formula, symmetry, case, functional, remark, result, measured
Ti2Nb2CN, #6, on the lattice of Hf2Ti2CN, HSE06, -, calculated bandgap 0.00 eV, -
calcium scandate, #227, -, LDA, -, calculated bandgap 3.65 eV, -
Cu3Pt2, #12, -, EAM (force field), -, polycrystalline shear modulus in the Voigt-Reuss-Hill approximation 46.08 GPa; polycrystalline Young's modulus (Hill) 127.0 GPa; Poisson's ratio (Voigt–Reuss–Hill average) 0.378; polycrystalline longitudinal elastic wave velocity v_l 3.878 km s⁻¹; transverse elastic wave velocity in the polycrystal 1.719 km s⁻¹; Debye temperature from elastic wave velocities 249.8 K, -
Ge3Si5, #115, +3.6% biaxial strain in the (110) plane, rev-vdW-DF2, -, calculated bandgap 0.00 eV, -
SrPbS2, R-3m, -, PBEsol, -, formation energy per atom -1.37 eV atom⁻¹, -
hexagonal hafnium diboride, -, -, LDA, -, V/N 9.5 Å³ per atom, volume 9.90 Å³/atom (diffraction)
AgPtMo6, #200, -, EAM (force field), -, polycrystalline shear modulus in the Voigt-Reuss-Hill approximation 110.0 GPa; polycrystalline Young's modulus (Hill) 285.7 GPa; elastic stiffness coefficient c11 423.6 GPa; elastic stiffness coefficient c12 143.6 GPa; elastic stiffness coefficient c44 93.49 GPa; Poisson's ratio (Voigt–Reuss–Hill average) 0.299, -
MnZnF6, #148, on the lattice of ZnIrF6, r2SCAN+rVV10, -, net magnetic moment μ 0.38 μB/atom, "unstrained MnZnF6 (LiSbF6 type, R-3): saturation moment per atom 0.359 μB (4.2 K, magnetization vs 1/H)"
Ge2S2SeTe, P3m1, -, rVV10, -, formation energy per atom -0.14 eV atom⁻¹, -
In2Ga2P3Sb, R3m, -, PBEsol, -, lowest optical phonon frequency at Γ (imaginary shown as negative) 40.68 cm⁻¹, -
InCd2AgS4, #121, -4.5% biaxial strain in the (001) plane, DD-r2SCANH, -, calculated bandgap 2.07 eV, -
Zn4SiGeO8, F-43m, -, HISS, -, calculated bandgap 5.09 eV, -
MgRh3CaSr, #160, -, HSE06, -, calculated bandgap 0.00 eV, -
PtSi2, #225, -, HSE06, -, calculated bandgap 0.00 eV, -
Sc4As3N, #221, -, PET-OMAD-S (machine-learned potential), -, Debye temperature from elastic wave velocities 468.0 K, -
GaAu6Hf, #123, -, PET-OMat-S (machine-learned potential), doubtful: it relaxed to a cell whose proportions differ from the given one's by over 8%; without LO-TO splitting, ω_max(Γ) 130 cm⁻¹, -